Crystal  Space group  Theory  Cell volume per atom [Å³/atom]  experiment
As1 P4 Sb3  P1, triclinic  PBE+D3(BJ)  22.1  -
Cd1 Hg5 S1 Se5  Pm, monoclinic  DFT (PBE)  29.9  -
O2 Ru1  P42/mnm, tetragonal  DFT (PBEsol)  10.3  volume 10.46 Å³/atom (diffraction)
Bi2 Sb2 Se1 Te5  Pm, monoclinic  r²SCAN+D3(BJ)  32.9  -
Al5 Fe2 Ni3  C2/m, monoclinic  PET-OMat-S (machine-learned potential)  11.9  -
Al1 As1 Ga2 Sb2  P3m1, trigonal  PET-OMAD-S (machine-learned potential)  26.8  -
Ge2 Pt1 Zr1  Pmn21, orthorhombic  PET-OMAD-S (machine-learned potential)  17.3  -
Cu3 Sn1  Pmmn, orthorhombic  DFT (PBE)  14.7  volume 14.05 Å³/atom (diffraction)
Hg1 Se4 Sn1 Zn1  I-4, tetragonal  PET-OMAD-S (machine-learned potential)  26.7  -
Al1 W3  Immm, orthorhombic  EAM (force field)  16.5  -
Ge2 S3 Sc2 Se2  P3m1, trigonal  DFT-LDA  20.4  -
LaYTaNbO8  P2  MACE-MPA-0 (machine-learned potential)  13.4  -
Ba3 Bi2 Sr1  Immm, orthorhombic  PET-OMAD-S (machine-learned potential)  42.2  -
O2 Sc2 Se1  I4/mmm, tetragonal  SevenNet-0 (machine-learned potential)  15.0  -
VMo3Te4S4  Pm  r²SCAN+D3(BJ)  21.3  -
Cu2 Th1  P6/mmm, hexagonal  DFT (PBEsol)  18.5  volume 19.02 Å³/atom (diffraction)